{"compound": "Zr3CuAu3Pb2", "space_group": "P-62m", "method": "optB88-vdW", "volume [Å³ per atom]": 20.6}
{"compound": "β-strontium disilicide", "method": "PBEsol", "volume [Å³ per atom]": 22.2, "measured": "volume = 22.63 Å³/atom (diffraction)"}
{"compound": "TiAl4", "space_group": "C2/m", "method": "LDA", "volume [Å³ per atom]": 15.3}
{"compound": "InAl2As3", "space_group": "P3m1, No. 156", "method": "PET-OMat-S (machine-learned potential)", "volume [Å³ per atom]": 25.4}
{"compound": "Cd2HgZnTe4", "space_group": "C2", "method": "PET-OMat-S+D3(BJ) (machine-learned potential)", "volume [Å³ per atom]": 33.1}
{"compound": "Cu2CdSn", "space_group": "P-6m2, No. 187", "method": "PBE", "volume [Å³ per atom]": 19.1}
{"compound": "SiGeS2Se2", "space_group": "P1, No. 1", "method": "LDA", "volume [Å³ per atom]": 23.2}
{"compound": "rhombohedral cesium trichlorogermanate", "method": "PBE", "volume [Å³ per atom]": 33.7}
{"compound": "HfSiO4", "space_group": "Cmmm", "method": "SevenNet-0 (machine-learned potential)", "volume [Å³ per atom]": 10.3, "measured": "HfSiO4 (I41/amd): volume = 10.73 Å³/atom (diffraction)"}
{"compound": "AgBiPI", "space_group": "R3m, No. 160", "method": "MACE-MPA-0 (machine-learned potential)", "volume [Å³ per atom]": 28.2}
{"compound": "defect stannite zinc indium selenide", "space_group": "I-42m, No. 121", "method": "r²SCAN", "volume [Å³ per atom]": 27.6, "measured": "ZnIn2Se4 (I-4): volume = 26.60 Å³/atom (diffraction)"}
{"compound": "ordered Mg0.5Cd0.5Te", "space_group": "P3m1, No. 156", "method": "PET-OMat-S (machine-learned potential)", "volume [Å³ per atom]": 35.4}